## Li3Ti2VO6 (C2/m)
PBE+U results
ΔEf: -2.8 eV atom⁻¹

## ScNbO4 (Cmmm), +1.2% shear strain between [100] and [001]
GGA-PBEsol results
hole effective mass (harmonic mean over directions): 2.063 m0
strain energy Es: 0.722 meV/atom
τ: 1.513 GPa

## LiCaP (P-62m)
PET-OMAD-S+D3(BJ) (machine-learned potential) results
remark: without LO-TO splitting
top zone-centre optical mode: 426 cm^-1

## PbSiCSn (R3m), on the lattice of GeSiCSn
rev-vdW-DF2 results
nearest-neighbor distance averaged over all atoms: 2.226 Å
mean radius of the first coordination shell around the lead site: 2.754 Å

## orthorhombic PbCl2
CHGNet 0.3.0 (machine-learned potential) results
volume: 28 Å³ per atom
lab value: volume 25.91 Å³/atom (diffraction)

## InGaAs2 (Cm), +1.2% uniaxial strain along [100]
MACE-MPA-0 (machine-learned potential) results
volume: 27 Å³ per atom

## BiSbSe2Te, 2D sheet
HSE06 results
EA: 4.5 eV

## Tl4AgAlH8 (Cmmm)
LDA results
volume: 16 Å³ per atom

## AgInBi (Imm2)
r²SCAN results
average DOS within approximately ±0.2 eV of the Fermi level: 0.413 states/eV per atom
average Fermi velocity: 9.856 10⁵ m/s

## Y2ZnSe4 (P3m1), at 1.5 GPa
GGA-PBEsol results
volume: 30 Å³ per atom

## TiN, -1% uniaxial strain along [001]
GFN1-xTB (tight binding) results
strain energy Es: 0.604 meV/atom
uniaxial stress (tension positive): -2.698 GPa

## Sc3In2GaN6 (R3)
GGA-PBE results
ΔEf: -0.8 eV atom⁻¹

## TaVS5 (I4mm), at 4 GPa
PET-MAD-S 1.6 (machine-learned potential) results
volume: 29 Å³ per atom

## wurtzite GaSb (P63mc)
GGA-PBEsol results
volume: 28 Å³ per atom

## MnFeCo2 (P4mm), +1% uniaxial strain along [100]
PET-OMat-S (machine-learned potential) results
volume: 11 Å³ per atom

## Fe2O3 (R-3c)
GGA-PBEsol results
average DOS within approximately ±0.2 eV of the Fermi level: 0.794 states/eV per atom
spin polarization near EF: -95.30 %
maximum spin magnetic moment on a single atom: 0.861 μ_B
lab value: Fe2O3 (α, R-3c): ordered moment 4.9 μB (for Fe, 4.2 K)

## Pb2SrF6 (I4/mmm)
GGA-PBE results
ρ: 6.103 g cm⁻³
nearest-neighbor distance averaged over all atoms: 2.356 Å
lattice parameter along the a axis: 4.750 Å
c lattice constant: 14.86 Å
⟨d⟩ from the Sr site to its 6 NNs: 2.391 Å

## Fe4Co3Ni (P4/mmm), +3.38% shear strain between [100] and [001]
GGA-PBEsol results
magnetic moment: 2.1 μ_B/atom

## ReCrS4 (P-6m2)
r²SCAN+rVV10 results
calculated VBM–CBM gap: 0.0 eV

## AgGaOSe (Pmm2), at 2 GPa
PBE+D3(BJ) results
average DOS within approximately ±0.2 eV of the Fermi level: 0.346 states/eV per atom

## Mn3ZnC (Pm-3m), spins ferromagnetic
RPBE results
remark: doubtful: it includes the strain energy of another functional's geometry
ΔEf: -0.1 eV atom⁻¹

## TaC (P6_3/mmc)
GGA-PBE results
average DOS within approximately ±0.2 eV of the Fermi level: 0.413 states/eV per atom
average Fermi velocity: 6.444 10⁵ m/s

## GdSc3O6 (Cm)
GGA-PBE results
maximum spin magnetic moment on a single atom: 6.762 μ_B

## Ta2TiC3 (Immm), -1% biaxial strain in the (010) plane
SevenNet-0 (machine-learned potential) results
volume: 11 Å³ per atom